DFT results

When Au (Fm-3m) is measured, the shear modulus is 27 GPa (fcc), the Young's modulus is 78 GPa (293 K), the C11 is 194 GPa (single crystal) and the C12 is 157 GPa (fcc). Calculations on Au [Fm-3m] with r2SCAN yield a density of states within about 0.2 eV of the Fermi energy of 0.270 states/eV per atom, an average band velocity magnitude at EF of 14.27 10⁵ m/s, a GH of 18.73 GPa, a modulus of elasticity (Hill average) of 54.00 GPa, an elastic constant C11 of 169.6 GPa and an elastic constant C12 of 147.4 GPa.
Calculations on rhombohedral As1 Bi1 Ge1 Hg1 [R3m, No. 160] with LDA yield a density of states within about 0.2 eV of the Fermi energy of 0.515 states/eV per atom and an average band velocity magnitude at EF of 3.668 10⁵ m/s.
Calculations on hexagonal Mo1 Nb1 S2 Se2 [P-6m2, No. 187] (biaxial ε∥ = +1.5%, (0001) plane) with GFN1-xTB (tight binding) (remark: doubtful: it relaxed to a cell whose proportions differ from the given one's by over 8%) yield a density of states within about 0.2 eV of the Fermi energy of 0.864 states/eV per atom, an E(ε) − E(0) of 3.888 meV atom⁻¹ and a direction-averaged in-plane stress σip (positive for tension) of 2.186 GPa.
Calculations on tetragonal Ba1 Ni1 S2 [P4/nmm, No. 129] (uniaxial strain ∥ [110]: -2%) with vdW-DF2 (remark: doubtful) yield a density of states within about 0.2 eV of the Fermi energy of 0.611 states/eV per atom.
With PBEsol, we obtain for cubic Ge1 Rh1 [F-43m, No. 216] a density of states within about 0.2 eV of the Fermi energy of 0.410 states/eV per atom and an average band velocity magnitude at EF of 8.098 10⁵ m/s.
Calculations on trigonal N3 Nb1 Ti2 [P-3m1, No. 164] with revTPSS yield a density of states within about 0.2 eV of the Fermi energy of 0.452 states/eV per atom.
Calculations on tetragonal La1 P2 Pd2 [I4/mmm, No. 139] (+3.6% biaxial strain in (001), no Poisson relaxation) with PBEsol yield a density of states within about 0.2 eV of the Fermi energy of 0.326 states/eV per atom, an E(ε) − E(0) of 36.72 meV atom⁻¹ and a direction-averaged in-plane stress σip (positive for tension) of 8.837 GPa.
With PBE+SOC, we obtain for hexagonal Sb [P63/mmc, No. 194] a density of states within about 0.2 eV of the Fermi energy of 0.687 states/eV per atom and an average band velocity magnitude at EF of 10.59 10⁵ m/s.
Calculations on fluorite-type CoSi2 [Fm-3m] (+1% uniaxial strain along [111], other dimensions held) with PBE yield a density of states within about 0.2 eV of the Fermi energy of 0.354 states/eV per atom, an average band velocity magnitude at EF of 7.316 10⁵ m/s, an E(ε) − E(0) of 1.217 meV atom⁻¹ and an axial stress under uniaxial loading (tensile positive) of 2.932 GPa.
With PBEsol, we obtain for tetragonal Co2 K1 O6 Sc1 [P4/mmm, No. 123] (at the lattice parameters of KYCo2O6) a density of states within about 0.2 eV of the Fermi energy of 0.537 states/eV per atom, a spin polarisation near the Fermi level of -41.70 % and a maximum site-projected spin moment of 1.179 Bohr magnetons.
Calculations on L11 PtCu [R-3m] (+1% biaxial strain in the (0001) plane) with SCAN (remark: doubtful) yield a density of states within about 0.2 eV of the Fermi energy of 0.407 states/eV per atom.
With PBEsol, we obtain for tetragonal Ru2 Ta1 Ti1 [P4/mmm, No. 123] (strained +3% in shear between [110] and [001]) (remark: doubtful) a density of states within about 0.2 eV of the Fermi energy of 0.854 states/eV per atom.
With RPBE, we obtain for Ta2ZnSi [Pmmm] (on the lattice of Ta2ZnGe) a density of states within about 0.2 eV of the Fermi energy of 0.461 states/eV per atom.
In the lab, unstrained N1 Zr1 (fcc, Fm-3m) shows a Young's modulus of 510 GPa. In the lab, unstrained N1 Zr1 (rock salt, Fm-3m) shows a shear modulus of 153 GPa (average shear modulus). Calculations on cubic N1 Zr1 [Fm-3m, No. 225] (at the lattice parameters of TiN) with LDA yield a density of states within about 0.2 eV of the Fermi energy of 0.247 states/eV per atom, an average band velocity magnitude at EF of 12.68 10⁵ m/s, a GH of 269.1 GPa, a modulus of elasticity (Hill average) of 717.6 GPa, an elastic constant C11 of 1620 GPa and an elastic constant C12 of 267.6 GPa.
With AM05, we obtain for orthorhombic Al1 K1 Te2 [Amm2, No. 38] a density of states within about 0.2 eV of the Fermi energy of 0.428 states/eV per atom and an average band velocity magnitude at EF of 5.961 10⁵ m/s.
With PBE, we obtain for tetragonal ordered Ta0.5Nb0.5Co3 [P4/mmm, No. 123] (at p = 16 GPa) a density of states within about 0.2 eV of the Fermi energy of 0.893 states/eV per atom.
Calculations on trigonal C1 N2 Nb1 Ti2 [P3m1, No. 156] with MS2 yield a density of states within about 0.2 eV of the Fermi energy of 0.367 states/eV per atom.
Measurements on Co (cubic close-packed (fcc), nanocrystalline, Fm-3m) find an ordered moment of 1.8 μB (film, 21.6 nm, for Co, 300 K, SQUID magnetometry). Calculations on face-centered cubic Co (+1% biaxial strain in (110), no Poisson relaxation) with PBEsol yield a density of states within about 0.2 eV of the Fermi energy of 1.187 states/eV per atom, an average band velocity magnitude at EF of 3.714 10⁵ m/s, a spin polarisation near the Fermi level of -73.71 % and a maximum site-projected spin moment of 1.758 Bohr magnetons.
With PBE+D3(BJ), we obtain for orthorhombic Ga1 Na1 O1 Se1 [Pmm2, No. 25] (at p = 2 GPa) a density of states within about 0.2 eV of the Fermi energy of 0.293 states/eV per atom.
With PBEsol, we obtain for orthorhombic Cu4 Ni1 Pd1 Sn2 [Pmm2, No. 25] (biaxial ε∥ = -1%, (001) plane) a density of states within about 0.2 eV of the Fermi energy of 0.385 states/eV per atom, an E(ε) − E(0) of 1.906 meV atom⁻¹ and a direction-averaged in-plane stress σip (positive for tension) of -2.099 GPa.
With PBEsol, we obtain for tetragonal Ba1 Fe2 O6 Zr1 [P4/mmm, No. 123] a density of states within about 0.2 eV of the Fermi energy of 0.521 states/eV per atom, a spin polarisation near the Fermi level of -62.35 % and a maximum site-projected spin moment of 2.232 Bohr magnetons.
Calculations on TiMo2 [Fmmm] (+2% uniaxial strain along [010], other dimensions held) with PBE yield a density of states within about 0.2 eV of the Fermi energy of 1.076 states/eV per atom, an average band velocity magnitude at EF of 4.407 10⁵ m/s, an E(ε) − E(0) of 5.067 meV atom⁻¹ and an axial stress under uniaxial loading (tensile positive) of 5.638 GPa.
Calculations on trigonal S2 Ti1 [P-3m1, No. 164] with optB88-vdW yield a density of states within about 0.2 eV of the Fermi energy of 0.118 states/eV per atom.
With r2SCAN, we obtain for orthorhombic H2 Nb1 Sc1 [Pmmm, No. 47] (+2.4% [100] uniaxial strain, lateral dimensions fixed) a density of states within about 0.2 eV of the Fermi energy of 0.393 states/eV per atom, an E(ε) − E(0) of 4.805 meV atom⁻¹ and an axial stress under uniaxial loading (tensile positive) of 5.593 GPa.
Calculations on trigonal Mo1 S1 Se3 Sn1 [P3m1, No. 156] with PBEsol yield a density of states within about 0.2 eV of the Fermi energy of 0.210 states/eV per atom.
With PBEsol, we obtain for rhombohedral In4 N1 P2 Sb1 [R3m, No. 160] (biaxial ε∥ = +1%, (0001) plane) a density of states within about 0.2 eV of the Fermi energy of 0.126 states/eV per atom, an E(ε) − E(0) of 1.590 meV atom⁻¹ and a direction-averaged in-plane stress σip (positive for tension) of 1.099 GPa.
Calculations on orthorhombic Ag1 Mo1 [Pmma, No. 51] (at the lattice parameters of MoIr) with TPSS yield a density of states within about 0.2 eV of the Fermi energy of 0.682 states/eV per atom and an average band velocity magnitude at EF of 4.607 10⁵ m/s.
Calculations on monoclinic Ge1 Ni1 Pd1 Si1 [Pm, No. 6] with PBE yield a density of states within about 0.2 eV of the Fermi energy of 0.255 states/eV per atom.
Calculations on cubic C4 Si1 Ta3 [P-43m, No. 215] (+3% [001] uniaxial strain, lateral dimensions fixed) with r2SCAN yield a density of states within about 0.2 eV of the Fermi energy of 0.525 states/eV per atom, an E(ε) − E(0) of 11.00 meV atom⁻¹ and an axial stress under uniaxial loading (tensile positive) of 8.862 GPa.
With PBE+D3(BJ), we obtain for GeSSe [C2/m] a density of states within about 0.2 eV of the Fermi energy of 0.119 states/eV per atom.
Calculations on trigonal As1 Ga3 N1 P1 [P3m1, No. 156] with PBEsol yield a density of states within about 0.2 eV of the Fermi energy of 0.086 states/eV per atom.
With revPBE+D3(BJ), we obtain for hcp La (biaxial ε∥ = -1.6%, (0001) plane) a density of states within about 0.2 eV of the Fermi energy of 1.752 states/eV per atom, an average band velocity magnitude at EF of 4.022 10⁵ m/s and a direction-averaged in-plane stress σip (positive for tension) of -0.909 GPa.